Calculated properties

| compound | space group | case | method | remark | result | measured |
|---|---|---|---|---|---|---|
| Pt2Ge3 | P-3m1 | - | DFT (PBEsol) | - | calculated density 11.49 g cm⁻³; ⟨dNN⟩ 2.559 Å; a 4.113 Å; c 5.998 Å; mean first-shell distance at the Ge site 2.861 Å | - |
| WNbC | R3m | - | DFT (PBEsol) | - | calculated density 12.29 g cm⁻³; ⟨dNN⟩ 2.128 Å; a 3.031 Å; c 14.71 Å; avg. NN distance at the Nb site (3 neighbors) 2.168 Å | - |
| ordered Al0.25Sc0.25In0.5N | I-4m2 | - | DFT (r2SCAN) | - | calculated density 6.517 g cm⁻³; ⟨dNN⟩ 2.145 Å; a 4.520 Å; c 8.919 Å; avg. NN distance at the Al site (6 neighbors) 2.177 Å | - |
| SrRh2Ge2 | I4/mmm | - | DFT (r2SCAN) | - | calculated density 7.624 g cm⁻³; ⟨dNN⟩ 2.619 Å; a 4.194 Å; c 10.87 Å; avg. NN distance at the Sr site (16 neighbors) 3.367 Å | a = 4.193, c = 10.724 Å (powder XRD) |
| Cd2ZnGe | F-43m | - | DFT (PBEsol) | - | calculated density 7.761 g cm⁻³; ⟨dNN⟩ 2.932 Å; a 6.772 Å; avg. NN distance at the Cd site (8 neighbors) 2.932 Å | - |
| Sr3LaBi2 | Immm | - | DFT (r2SCAN) | - | calculated density 5.912 g cm⁻³; ⟨dNN⟩ 3.443 Å; a 4.981 Å; length of lattice vector b 5.129 Å; c 18.02 Å; average nearest-neighbor distance around Sr (CN = 5) 3.583 Å | - |
| InAl2PAs2 | I-4m2 | - | DFT (PBEsol) | - | calculated density 4.093 g cm⁻³; ⟨dNN⟩ 2.457 Å; a 4.061 Å; c 17.20 Å; avg. NN distance at the P site (4 neighbors) 2.411 Å | - |
| marcasite-type OsAs2 | - | - | DFT (PBEsol) | - | calculated density 11.16 g cm⁻³; ⟨dNN⟩ 2.442 Å; a 5.428 Å; length of lattice vector b 6.194 Å; c 3.010 Å; avg. NN distance at the Os site (6 neighbors) 2.469 Å | density = 11.2 g/cm³ (omeiite, 298 K, calculated from cell of natural mineral, about 14% Ru on Os site, X-ray cell), a = 5.406, b = 6.175, c = 2.994 Å (298 K, diffraction, on the paper's own axes) |
| ordered GeS0.5Te0.5 | R-3m | - | DFT (r2SCAN) | - | calculated density 5.517 g cm⁻³; ⟨dNN⟩ 2.797 Å; a 4.030 Å; c 19.57 Å; avg. NN distance at the Ge site (6 neighbors) 2.845 Å | - |
| RuTaAl2 | I4/mmm | - | DFT (PBEsol) | - | calculated density 9.267 g cm⁻³; ⟨dNN⟩ 2.742 Å; a 3.877 Å; c 8.010 Å; avg. NN distance at the Ru site (12 neighbors) 2.772 Å | - |
| A15 trimolybdenum silicide | Pm-3n | - | DFT (PBEsol) | - | calculated density 9.110 g cm⁻³; ⟨dNN⟩ 2.505 Å; a 4.865 Å; avg. NN distance at the Mo site (14 neighbors) 2.827 Å | density = 8.97 g/cm³ (cubic, theoretical density), a = 4.89 Å (cubic) |
| calcium digermanide | I4/mmm | - | DFT (r2SCAN) | - | calculated density 4.096 g cm⁻³; ⟨dNN⟩ 2.525 Å; a 4.285 Å; c 8.183 Å; mean first-shell distance at the Ge site 2.323 Å | - |
| zinc-blende CdS | F-43m | -2.4% biaxial strain in the (001) plane | DFT (PBEsol) | - | calculated density 4.901 g cm⁻³; ⟨dNN⟩ 2.516 Å; distance from sulfur to the closest atom in its first coordination shell 2.516 Å; largest S–ligand distance in the first coordination shell 2.516 Å; out-of-plane strain ε⊥ for the (001) orientation 3.483 % | unstrained CdS (sphalerite, F-43m): density = 4838 kg/m³ |
| WMoN | I-4m2 | - | DFT (PBEsol) | - | calculated density 13.74 g cm⁻³; ⟨dNN⟩ 2.085 Å; a 4.227 Å; c 7.948 Å; avg. NN distance at the N site (6 neighbors) 2.106 Å | - |
| PtCu2 | Fd-3m | - | DFT (PBEsol) | - | calculated density 14.32 g cm⁻³; ⟨dNN⟩ 2.500 Å; a 6.685 Å; avg. NN distance at the Pt site (16 neighbors) 2.802 Å | - |
| PbAl2C2 | P-3m1 | - | DFT (r2SCAN) | - | calculated density 6.618 g cm⁻³; ⟨dNN⟩ 2.213 Å; a 3.455 Å; c 6.921 Å; avg. NN distance at the Pb site (12 neighbors) 3.104 Å | - |
| TiZr2NbN4 | P-6m2 | - | DFT (PBEsol) | - | calculated density 7.286 g cm⁻³; ⟨dNN⟩ 2.188 Å; a 3.047 Å; c 10.75 Å; avg. NN distance at the Ti site (6 neighbors) 2.156 Å | - |
| Cs3Bi | Fm-3m | - | DFT (r2SCAN) | doubtful | calculated density 4.897 g cm⁻³ | density = 4.92 g/cm³ (β) |
| AlGa2 | Fm-3m | - | DFT (PBEsol) | - | calculated density 4.773 g cm⁻³; ⟨dNN⟩ 2.659 Å; a 6.141 Å; avg. NN distance at the Al site (8 neighbors) 2.659 Å | - |
| Ta2NbB6 | R-3m | - | DFT (PBEsol) | - | calculated density 10.58 g cm⁻³; ⟨dNN⟩ 1.997 Å; a 5.350 Å; c 9.873 Å; average nearest-neighbor distance around Ta (CN = 12) 2.426 Å; average nearest-neighbor distance around Nb (CN = 12) 2.427 Å | - |
| gallium arsenide | - | under biaxial strain of +1.5% in the (001) plane | DFT (PBEsol) | - | calculated density 5.210 g cm⁻³; ⟨dNN⟩ 2.465 Å; distance from arsenic to the closest atom in its first coordination shell 2.465 Å; largest As–ligand distance in the first coordination shell 2.465 Å | unstrained GaAs (zincblende, F-43m): density = 5.32 g/cm³ (300 K) |
| ordered PbMo0.5W0.5O4 | I-4 | - | DFT (PBEsol) | - | calculated density 7.710 g cm⁻³; ⟨dNN⟩ 1.923 Å; a 5.447 Å; c 11.94 Å; average nearest-neighbor distance around W (CN = 4) 1.800 Å; average nearest-neighbor distance around Mo (CN = 4) 1.781 Å | PbMo0.5W0.5O4 (alloy, tungstenian wulfenite (chillagite), I41/a): density = 7.5 g/cm³ (single crystal, natural mineral, specific gravity, W:Mo about 1:1) |
| magnesium oxide | - | uniaxial [001] strain of +1.6% | DFT (PBEsol) | - | calculated density 3.558 g cm⁻³; ⟨dNN⟩ 2.097 Å; distance from oxygen to the closest atom in its first coordination shell 2.097 Å; largest O–ligand distance in the first coordination shell 2.139 Å; ⟨ε⊥⟩ -0.361 % | unstrained MgO (rock salt, Fm-3m): density = 3.584 g/cm³ (298 K, X-ray density) |
| Ga3P2Sb | I-4m2 | - | DFT (PBEsol) | - | calculated density 4.793 g cm⁻³; ⟨dNN⟩ 2.423 Å; a 4.005 Å; c 16.97 Å; avg. NN distance at the P site (4 neighbors) 2.392 Å | - |
| NiAl3 | P-6m2 | - | DFT (PBEsol) | - | calculated density 4.070 g cm⁻³; ⟨dNN⟩ 2.541 Å; a 2.813 Å; c 8.311 Å; avg. NN distance at the Ni site (12 neighbors) 2.632 Å | NiAl3 (ε, Pnma): density = 3.95 g/cm³ |
| rutile-type palladium(II) fluoride | P42/mnm | - | DFT (PBEsol) | - | calculated density 5.986 g cm⁻³; ⟨dNN⟩ 2.080 Å; a 4.811 Å; c 3.462 Å; avg. NN distance at the Pd site (6 neighbors) 2.145 Å | density = 5.85 g/cm³ (rutile), a = 4.931, c = 3.367 Å (rutile) |
| L12 LaPd3 | - | - | DFT (PBEsol) | - | calculated density 10.63 g cm⁻³; ⟨dNN⟩ 2.935 Å; a 4.151 Å; avg. NN distance at the Pd site (12 neighbors) 2.935 Å | a = 4.226 Å (295 K) |
| ordered In0.75Ga0.25P | P-43m | - | DFT (PBEsol) | - | calculated density 4.657 g cm⁻³; ⟨dNN⟩ 2.443 Å; a 5.767 Å; average nearest-neighbor distance around In (CN = 4) 2.536 Å; average nearest-neighbor distance around Ga (CN = 4) 2.387 Å | - |
| InVNAs | R3m | - | DFT (r2SCAN) | doubtful | calculated density 6.131 g cm⁻³; ⟨dNN⟩ 2.177 Å; a 3.037 Å; c 25.90 Å; avg. NN distance at the V site (3 neighbors) 1.882 Å | - |
| sulvanite-type copper vanadium selenide | - | - | DFT (PBEsol) | - | calculated density 5.487 g cm⁻³; ⟨dNN⟩ 2.364 Å; a 5.526 Å; avg. NN distance at the V site (4 neighbors) 2.354 Å | a = 5.569 Å (sulvanite type) |
| fcc Ir | Fm-3m | +1.2% uniaxial strain along [001] | DFT (PBEsol) | - | calculated density 22.60 g cm⁻³; ⟨dNN⟩ 2.700 Å; distance from iridium to the closest atom in its first coordination shell 2.700 Å; largest Ir–ligand distance in the first coordination shell 2.720 Å; ⟨ε⊥⟩ -0.322 % | unstrained Ir (fcc, Fm-3m): density = 22.56 g/cm³ |
| ordered Hf0.5Ti0.5H2 | P4/mmm | - | DFT (PBEsol) | - | calculated density 8.228 g cm⁻³; ⟨dNN⟩ 1.944 Å; average nearest-neighbor distance around Ti (CN = 8) 1.932 Å; average nearest-neighbor distance around Hf (CN = 8) 2.003 Å | - |